{"compound": "B4 La2 O9", "space_group": "No. 2", "method": "HSE06", "net magnetic moment [μB/atom]": 0.00}
{"compound": "gallium borate", "space_group": "No. 167", "method": "r²SCAN", "volume [Å³/atom]": 7.4, "observed": "volume = 8.53 Å³/atom (100 K, diffraction)"}
{"compound": "Ag2 Hg1 Sn1 Te4", "space_group": "No. 82", "method": "r²SCAN+rVV10", "formation energy [eV/atom]": -0.14}
{"compound": "Ca1 Cd2 Sb2", "space_group": "No. 164", "method": "HSE06", "theoretical band gap [eV]": 0.81}
{"compound": "Zr3ZnN", "space_group": "Cmcm", "system": "(130) surface", "method": "RPBE", "adsorption energy of O by RPBE [eV]": -2.848}
{"compound": "As2 Co1 O6", "space_group": "No. 162", "method": "r²SCAN+U", "energy of the cheapest swap of two unlike atoms [eV]": 4.30}
{"compound": "Cu1 Ni3", "space_group": "No. 221", "system": "(111) slab", "method": "r²SCAN", "adsorption energy of H2O by r2SCAN [eV]": -0.47, "adsorption energy of NH3 by r2SCAN [eV]": -0.91, "adsorption energy of H2O less that of NH3 by r2SCAN [eV]": 0.439}
{"compound": "bismuth dioxide", "space_group": "No. 15", "system": "(31-1) slab, against: water", "method": "r²SCAN+rVV10", "remark": "a learned potential puts a cut that couldn't be used 0.19 J/m² lower", "semilocal ionisation energy [eV]": 7.31, "semilocal electron affinity [eV]": 5.68}